[r²SCAN] Ba₂Ga₃Si (Amm2): average volume per atom = 27.8 Å³ per atom
[LDA] AlB2-type LuB₂: average volume per atom = 10.7 Å³ per atom; vs observed: volume 11.26 Å³/atom (diffraction)
[WC] CdHgSe₂ (P4/mmm): average volume per atom = 22.9 Å³ per atom
[PBEsol] MoRhAl (I4mm): average volume per atom = 14.0 Å³ per atom
[SevenNet-0 (machine-learned potential)] Cu₂ZnGeTe₄ (I4̄2m): average volume per atom = 28.1 Å³ per atom
[LDA] MgPtRhIn (F4̄3m): average volume per atom = 15.5 Å³ per atom
[PBEsol] Au₅Ag (P6̄2m): average volume per atom = 16.9 Å³ per atom
[PBEsol] CdZrF₆ (Fm3̄m): average volume per atom = 18.8 Å³ per atom
[PET-MAD-S 1.6 (machine-learned potential)] Hf₂CoN (Cmcm): average volume per atom = 13.7 Å³ per atom
[PET-OMAD-S (machine-learned potential)] Sn3As2SeS5 (P1), +0.5% biaxial strain in the (010) plane: average volume per atom = 25.0 Å³ per atom
[PBEsol] Ti₃Mo₂Co (P4/mmm): average volume per atom = 14.4 Å³ per atom
[r²SCAN] Mg₅S₄Te (I4̄m2), +2% (001) biaxial strain: average volume per atom = 24.8 Å³ per atom
[HSE06] D022 NbGa₃, +1.6% strain applied along the [001] axis: average volume per atom = 15.9 Å³ per atom; vs observed: unstrained NbGa3 (I4/mmm): volume 15.65 Å³/atom (293 K, diffraction)
[r²SCAN+D3(BJ)] YGaTe₃ (Cmc2₁): average volume per atom = 34.0 Å³ per atom
[Stillinger-Weber (force field)] Zn₂Hg₂SSe₃ (P3m1): average volume per atom = 24.6 Å³ per atom
[PET-OMat-S (machine-learned potential)] Mn₃FeAu₂C₂ (Pm): average volume per atom = 11.9 Å³ per atom